SCAN gives orthorhombic NaO4Cl in Cmcm a volume per atom of 13 Å³ per atom. As measured, NaO4Cl (Cmcm) has a volume of 13.58 Å³/atom (diffraction).

BLYP gives the (100) surface of Pt3Au2Cu in C2/m (12.9 Å film) a work function of 4.9 eV.